DFT results

At the GGA-PBEsol level, a neutral V_Al center (site 1 of 7) in ordered In₀.₁₂₅Al₀.₈₇₅P₀.₂₅As₀.₇₅ (space group R3m) (48-atom host supercell, chemical potentials taken from the elemental phases) shows a formation energy E_f of 4.00 eV. According to HSE, zircon-type ScVO4 (space group I41/amd) has a theoretical width of the largest electronic gap close to EF of 4.168 eV and a theoretical energy gap between occupied and unoccupied states of 4.168 eV. As measured, ScVO4 (I41/amd) has an optical gap of 3.49 eV (77 K, lowest band of the luminescence excitation spectrum). At the SevenNet-l3i5 (machine-learned potential) level, the (11-20) surface of Ga4AlAs4Sb (space group R3m) (8.1 Å film) shows a surface energy σ of 0.52 J/m². At the HSE level, a neutral Nbᵢ center in GaNb₄C₂P (space group P6̄m2) (32-atom host supercell, chemical potentials taken from the elemental phases) (remark: doubtful: it includes the strain energy of another functional's geometry) shows a formation energy E_f of 1.46 eV. At the HSEsol level, VZrSe₄ (space group P2₁) shows a theoretical band gap of 0.00 eV. At the r2SCAN+D3(BJ) level, the (112̄0) lutetium oxyselenide surface (space group P6₃/mmc) (7.4 Å thick layer) shows a theoretical band gap of 2.69 eV. At the r2SCAN+D3(BJ) level, a Sb_Se center (site 8 of 10) in MoNb₂Ta₂Se₁₀ (space group Cm) (on 1 of 30 sublattice sites) shows an average DOS within approximately ±0.4 eV of the Fermi level of 0.566 states/eV per atom. According to HSE, Ag substituting for Ti (6-fold site) in Ti2Ni (space group Fd-3m) (1 in 16) has an average DOS within approximately ±0.4 eV of the Fermi level of 0.605 states/eV per atom. According to r2SCANh, CdI2-type silicon disulfide has a theoretical width of the largest electronic gap close to EF of 2.359 eV and a theoretical energy gap between occupied and unoccupied states of 2.359 eV. According to GGA-PBEsol, a Ga_Cu center in Cu₂CaO₃ (space group Pmmn) (on 1 of 16 sublattice sites) (remark: doubtful) has a substitutional energy of -2.14 eV. According to vdW-DF3-opt2, Pt4B (space group R-3m) (remark: doubtful: it includes the strain energy of another functional's geometry) has a formation enthalpy of -0.13 eV per atom. At the HSE level, the (112̄0) Al₂GaBP₄ surface (space group P3m1) (5.5 Å thick layer) shows a theoretical band gap of 0.99 eV. According to r²SCAN, a neutral Cu vacancy (site 3 of 3) in Cu5As2O10 (space group P-1) (34-atom cell) has a total spin magnetic moment of the cell of 6.999 Bohr magnetons and a largest atomic spin magnetic moment of 0.716 Bohr magnetons. At the rSCAN level, ullmannite-type IrSbSe shows an energy at which optical absorption first reaches 10 per micrometre of 2.030 eV, a R at 589 nm of 46.45 %, a real part of the complex refractive index at 589 nm of 5.204, an optical constant k at λ = 589 nm of 0.617, a real part of the complex refractive index at 193 nm of 1.796 and an optical constant k at λ = 193 nm of 2.347. At the GGA-PBEsol level, a Mn_P center in Cu₂AgPS₄ (space group Pmn2₁) (on 1 of 4 sublattice sites) shows a substitutional energy of -0.17 eV. At the HSE level, Zn4STe3 (space group Amm2) shows a theoretical width of the largest electronic gap close to EF of 1.406 eV and a theoretical energy gap between occupied and unoccupied states of 1.406 eV. At the MEAM (force field) level, the (110) Ni₄CoFe₅ surface (space group P4/mmm) (3.5 Å thick layer) shows a surface energy σ of 2.05 J/m². According to HISS, an Al_Co center (site 1 of 2) in NiCo₃Si₈ (space group P4/mmm) (on 1 of 12 sublattice sites) has an average DOS within approximately ±0.4 eV of the Fermi level of 0.142 states/eV per atom. At the optPBE-vdW level, the (110) W₃Nb₂Ta surface (space group P4/mmm) (6.8 Å thick layer) shows an E_vac − EF of 4.83 eV. According to PET-MAD-S 1.6+D3(BJ) (machine-learned potential), InK₃F₄ (space group R3m) has a K0 of 30 GPa. At the GGA-PBEsol level, Zn5S2SeTe2 (space group I-4m2) shows a lowest q = 0 optical phonon frequency ν_opt (minus sign if imaginary) of 43.87 cm^-1. According to vdW-DF-cx, MnVS₄ (space group P1̄) has an average DOS within approximately ±0.4 eV of the Fermi level of 0.577 states/eV per atom, a spin polarization ratio near the Fermi energy of 24.83 % and a largest atomic spin magnetic moment of 2.786 Bohr magnetons. According to GGA-PBEsol, a Mn_Cr center in Cr₄NbHf (space group F4̄3m) (on 1 of 16 sublattice sites) has an average DOS within approximately ±0.4 eV of the Fermi level of 0.863 states/eV per atom. At the LDA level, Ge₅Si₄C (space group Imm2) shows an average DOS within approximately ±0.4 eV of the Fermi level of 0.074 states/eV per atom. According to r2SCAN+rVV10, the (010) gallium monoxide surface (space group Immm) (9.9 Å thick layer) has a conduction band minimum below the vacuum level of 2.93 eV. At the r²SCAN level, the (110) Al₅Rh₄Ta surface (space group P4/mmm) (6.2 Å thick layer) shows an E_vac − EF of 4.65 eV. According to r2SCAN+rVV10, Ge3Sb2SeTe5 (space group Cm) (remark: doubtful) has an average DOS within approximately ±0.4 eV of the Fermi level of 0.233 states/eV per atom. At the HSE level, the (112̄0) NbAlC₂ surface (space group R3̄m) (4.7 Å thick layer) shows an E_vac − EF of 4.53 eV. At the PET-OMat-S (machine-learned potential) level, Pt₂Ni₃Rh₃Ag (space group Cm) shows a K0 of 186 GPa. According to GGA-PBEsol, BiMg₂N (space group R3̄m) has a second-order elastic constant C33 of 131.1 GPa, a second-order elastic constant C44 of 13.91 GPa and a νH of 0.285. According to GGA-PBEsol, the (110) surface of Ag3Zn2F8 (space group C2/m) (11.1 Å film) has a valence band maximum below the vacuum level of 7.01 eV. At the HSE level, the (11-20) surface of CaMgCu2P2 (space group P-3m1) (7.9 Å film) shows a valence band maximum below the vacuum level of 3.78 eV.